Computed values

Q: What does MS2 give for monoclinic SrLiBO₃ (P2₁/c)?
A: The volume per atom is 11.7 Å³ per atom.
In the lab, it shows a volume of 11.64 Å³/atom (diffraction).

Q: What does rev-vdW-DF2 give for cubic In₃Ce (Pm3̄m)?
A: The volume per atom is 25.6 Å³ per atom.
In experiments on it, the volume is 25.80 Å³/atom (diffraction).